Hf3NbC4 [Pm-3m] by DFT-PBEsol → bulk elastic modulus 273 GPa
zinc-blende ZnO by PET-OMat-S (machine-learned potential) → bulk elastic modulus 128 GPa; vs experimental value: ZnO (4-coordinated): bulk modulus = 142.6 GPa
ordered Hg0.25Zn0.75Se [P3m1] by PET-OMat-S+D3(BJ) (machine-learned potential) → bulk elastic modulus 57 GPa
hcp Mg [P63/mmc], started as hcp by EAM (force field) → bulk elastic modulus 37 GPa; vs experimental value: bulk modulus = 36.9 GPa
TaWC [P3m1], in the HfWC lattice by PET-OMAD-S (machine-learned potential) → bulk elastic modulus 206 GPa
bcc Fe by LAK (remark: doubtful) → bulk elastic modulus 153 GPa; vs experimental value: bulk modulus = 160 GPa (approximate)
KLaRu2O6 [P4/mmm] by SevenNet-l3i5 (machine-learned potential) → bulk elastic modulus 167 GPa
ScInN2 [P4/mmm] by DFT-r2SCAN → bulk elastic modulus 198 GPa
ordered Mg0.5Zn0.5SnO3 [R3] by MACE-MPA-0 (machine-learned potential) → bulk elastic modulus 147 GPa
SnSi3O8 [C2] by rigid-ion Morse (force field) → bulk elastic modulus 10 GPa
TeO2 [P43212] by DFT-PBEsol → bulk elastic modulus 45 GPa; vs experimental value: bulk modulus = 45 GPa (paratellurite, 298 K, adiabatic)
GaTaCGe [R3m] by PET-OMAD-S (machine-learned potential) → bulk elastic modulus 121 GPa
MnCoOS [Cm] by MACE-MPA-0 (machine-learned potential) (remark: doubtful: it relaxed to a cell whose proportions differ from the given one's by over 8%) → bulk elastic modulus 88 GPa
Ge2N2O [Cmc2_1] by DFT-PBE → bulk elastic modulus 80 GPa
ordered Ta0.5Nb0.5Co3 [P4/mmm] by SevenNet-l3i5 (machine-learned potential) → bulk elastic modulus 232 GPa
B20 NiSi by DFT-PBE → bulk elastic modulus 180 GPa; vs experimental value: bulk modulus = 161 GPa (powder, diamond anvil cell XRD at room temperature)
Pb3S2Se [P-3m1] by optB88-vdW → bulk elastic modulus 55 GPa
CuPt-ordered Ga0.5Al0.5As by PET-OMAD-S+D3(BJ) (machine-learned potential) → bulk elastic modulus 71 GPa
Ca2SnSb [Amm2] by DFT (LDA) → bulk elastic modulus 44 GPa
ordered HgCl0.5I0.5 [I4mm] by rev-vdW-DF2 → bulk elastic modulus 20 GPa
ordered W0.5Mo0.5N [P6_3/mmc] by DFT (LDA) → bulk elastic modulus 418 GPa
diamond cubic Si [Fd-3m] by EDIP (force field) → bulk elastic modulus 100 GPa; vs experimental value: bulk modulus = 98 GPa (cubic diamond, 298 K)
Ta6Co7 [R-3m] by MACE-MPA-0 (machine-learned potential) → bulk elastic modulus 221 GPa
Ti4CrFe2Pt [R3m] by SevenNet-0 (machine-learned potential) → bulk elastic modulus 194 GPa
NiSe [P4_2/mmc] by DFT-PBEsol → bulk elastic modulus 93 GPa
2H delafossite CuGaO2 by DFT-PBE → bulk elastic modulus 149 GPa; vs experimental value: CuGaO2 (delafossite, R-3m): bulk modulus = 202 GPa (powder)
Cu3Au-type Pt3Sn by DFT-PBE → bulk elastic modulus 200 GPa
B20 PtAl by PET-OMat-S (machine-learned potential) → bulk elastic modulus 183 GPa
PbSi5C6 [P3m1] by GFN1-xTB (tight binding) → bulk elastic modulus 184 GPa
wurtzite InN [P63mc] by DFT-PBE → bulk elastic modulus 111 GPa; vs experimental value: bulk modulus = 126 GPa (wurtzite)
K2LaScTe4 [C2/m] by DFT-PBEsol → bulk elastic modulus 29 GPa
ZnSiO3 [R32] by rigid-ion Morse (force field) → bulk elastic modulus 220 GPa; vs experimental value: ZnSiO3 (ilmenite): bulk modulus = 216 GPa (K' assumed 4, static compression XRD)